DFT results

compound  space group  case  theory  remark  result  experimental value
H-LaBO3  P21/m  -2% uniaxial strain along [001]  GGA-PBE  -  hole effective mass m<sub>h</sub>* harmonically averaged over directions 1.425 m_e; E<sub>strained</sub> − E<sub>unstrained</sub> 1.375 meV/atom; uniaxial stress (tension positive) -1.469 GPa  -
SiO2  Ima2  +1.5% biaxial strain in the (001) plane, other dimensions held  PBE0@PBE  -  calculated minimum vertical band gap 8.399 eV  unstrained SiO2 (P42/mnm): optical gap 8.75 eV (single crystal, 290 K, optical absorption threshold)
FeF3  Pm-3m  +0.8% biaxial strain in the (001) plane  DFT-LDA  -  largest local spin magnetic moment μ<sub>spin</sub> 4.265 μ_B; E<sub>strained</sub> − E<sub>unstrained</sub> 0.395 meV/atom; mean in-plane stress (negative in compression) 0.827 GPa  unstrained FeF3 (Fd-3m): ordered moment 3.32 μB (for Fe, by neutron scattering)
ordered In<sub>0.6</sub>Al<sub>0.4</sub>N  No. 160  constrained to the In<sub>3</sub>Ga<sub>2</sub>N<sub>5</sub> lattice  GGA-PBE  -  average electron effective mass 0.06 m_e  -
MoSi<sub>3</sub>C<sub>4</sub>  No. 156  shear strain of +2.25% between the [11-20] and [1-100] directions  GFN1-xTB (tight binding)  -  average DOS within approximately ±0.2 eV of the Fermi level 0.409 states/eV per atom; E<sub>strained</sub> − E<sub>unstrained</sub> 1.542 meV/atom; τ<sub>shear</sub> 1.919 GPa  -
ordered Ge<sub>0.25</sub>Si<sub>0.75</sub>  No. 156  -3% (0001) biaxial strain  r2SCAN meta-GGA  -  volume per atom 19.6 A^3/atom  -
InAlSe<sub>3</sub>  No. 194  -  DFT-LDA  doubtful  average DOS within approximately ±0.2 eV of the Fermi level 0.012 states/eV per atom  -
Sc<sub>2</sub>ZrAs<sub>2</sub>S<sub>2</sub>  No. 47  -  SevenNet-l3i5 (machine-learned potential)  -  volume per atom 21.6 A^3/atom  -
Zr<sub>3</sub>Co<sub>3</sub>Ge<sub>2</sub>Si  No. 174  -  revPBE  -  magnetization M 0.08 μB per atom  -
SnSb (tin antimonide)  No. 194  -  rSCAN  -  average DOS within approximately ±0.4 eV of the Fermi level 0.375 states/eV per atom  -
Pb<sub>3</sub>ZrTi<sub>2</sub>O<sub>9</sub>  No. 35  +3.6% uniaxial deformation along [010], cell otherwise fixed  MACE-MPA-0 (machine-learned potential)  -  E<sub>strained</sub> − E<sub>unstrained</sub> 11.45 meV/atom; uniaxial stress (tension positive) 6.636 GPa  -
Fe<sub>2</sub>Co<sub>3</sub>Ni  No. 156  -  GGA-PBE  -  unit-cell parameter a 2.511 angstrom; c 12.40 angstrom; density 8.515 g/cm³; mean nearest-neighbor separation 2.497 angstrom; minimum first-shell distance around Ni 2.511 angstrom; longest Ni–neighbour distance in the first coordination sphere 2.516 angstrom  -